DFT results

Ag2BaS4Sn in I222 was studied in PBE+D3, where its lattice parameter a equals 6.835 Å, its b-axis length equals 7.131 Å and its cell parameter along the c axis equals 8.041 Å. As measured, it has a = 6.885, b = 7.122, c = 8.136 Å (single crystal, single-crystal X-ray diffraction, on the paper's own axes).
Within vdW-DF2, α-tin is found to have a B_0 of 27 GPa. As measured, it has a bulk modulus of 42.6 GPa (α (diamond cubic)).
L21 CuRh2Sn was studied in BLYP, where its average volume per atom equals 16 Å³/atom. When it is measured, the volume is 14.51 Å³/atom (diffraction).
La5Si3 in I4/mcm was studied in r2SCAN+D4, where its lattice parameter a equals 8.015 Å and its cell parameter along the c axis equals 13.951 Å. As measured, it has a = 7.95, c = 14.04 Å (Cr5B3 type).
ThO2 (thorium oxide) in Fm-3m was studied in HSE06+D3, where its theoretical E_gap equals 6.2 eV. Measurements on it find a band gap of 5.75 eV.
Within HSE06, cubic CABB (geometry optimized at the r²SCAN+rVV10 level) is found to have a theoretical E_gap of 2.1 eV. In experiments on it, the band gap is 2.19 eV (double perovskite, earlier high-pressure experiment).
pyrite-type manganese disulfide was studied in PBEsol, where its total magnetic moment per atom equals 0.3 μB per atom.
CuP2 (copper diphosphide) in P2_1/c was studied in r2SCAN0, where its theoretical E_gap equals 2.4 eV. Experiment gives it a band gap of 1.55 eV (optical absorption edge at room temperature).
Within HSEsol, cubic boron arsenide is found to have a NAC-corrected ω_max at Γ of 729 cm^-1 and a longitudinal-optical (LO) phonon frequency at the Brillouin zone center of 729 cm^-1. In experiments on it, the zone-centre LO phonon is 714 cm⁻¹ (zinc blende, Raman scattering).
Ca3O9Si2Zr in P2_1/c was studied in HSE06, where its lattice parameter a equals 7.377 Å, its b-axis length equals 10.204 Å, its cell parameter along the c axis equals 10.437 Å and its β angle equals 91.17 °.
Cs2AgF4 in Cmce was studied in r2SCAN, where its lattice parameter a equals 14.354 Å.
Within HSE06+D3, Cr3Si-type trimolybdenum silicide is found to have a formation enthalpy of -0.4 eV per atom. In experiments on Mo3Si (Pm-3n), the formation enthalpy is -116.4 kJ/mol (298 K, Knudsen effusion).
hexagonal cadmium selenide was studied in BLYP (remark: the highest of several in any direction), where its longitudinal-optical (LO) phonon frequency at the Brillouin zone center equals 178 cm^-1. Experimentally, it has a zone-centre LO phonon of 210 cm⁻¹.
Within r2SCAN, Ti3O5(OH)2 (trititanic acid) in C2/m is found to have a lattice parameter a of 16.026 Å, a b-axis length of 3.734 Å, a cell parameter along the c axis of 9.435 Å and a β angle of 98.80 °.
Within an optimally tuned hybrid with spin-orbit coupling, β-GaS in P63/mmc (on the r2SCAN+rVV10 structure) is found to have a theoretical E_g (direct) of 3.20 eV. Experimentally, GaS (P63/mmc) has a smallest direct gap of 2.83 eV (single crystal, 298 K, E0 reflection peak at zone centre, possibly excitonic, same for both polarizations).
Within MS2, η′-Cu6Sn5 is found to have a lattice parameter a of 10.995 Å, a b-axis length of 7.294 Å, a cell parameter along the c axis of 9.801 Å and a β angle of 98.32 °. Experimentally, it has a = 11.022, b = 7.282, c = 9.827 Å (on the paper's own axes).